First-principles data

Compound & Space group & System & Functional & Remark & Result & measured \\
\hline
rhombohedral Al4C3 & No. 166 & -1% (10-10) biaxial strain & GGA-PBEsol & without LO-TO splitting & maximum zone-center phonon frequency (no LO-TO splitting) 882 cm⁻¹ & Al4C3 (R-3m): highest zone-centre phonon 864 cm⁻¹ (the highest of six Raman-active modes, at room temperature, by Raman spectroscopy, on a powder) \\
β-brass (CuZn) & - & - & WC & - & volume per atom 12.2 A^3/atom & volume 12.77 Å³/atom (diffraction) \\
Al3Zn5P4 & Cm & - & r²SCAN & - & mean density of states in a window of roughly ±0.4 eV centred on EF 0.327 states/eV per atom; maximum zone-centre phonon frequency ω_max of the modelled cell 432.6 cm⁻¹ & - \\
Ag2Cl3Cs & No. 71 & - & SCAN & doubtful: it includes the strain energy of another functional's geometry & ΔHf -1.18 eV/atom & - \\
AlVO4 & Cmcm & - & TASK & - & hole effective mass mh* harmonically averaged over directions 2.021 m_0 & - \\
ordered Ge0.25Si0.75 & No. 115 & -0.75% (001) biaxial strain & sX-LDA & - & computed VBM–CBM gap 0.55 eV & - \\
Ga2LaMgNi2 & No. 164 & - & GAM & - & mean density of states in a window of roughly ±0.2 eV centred on EF 0.765 states/eV per atom & - \\
MgO3Si ilmenite & - & under uniaxial strain of +0.75% in the [1-100] direction & TASK & - & computed VBM–CBM gap 8.73 eV & unstrained MgO3Si (enstatite, Pbca): band gap 8.8 eV (300 K, normal-incidence specular reflectance) \\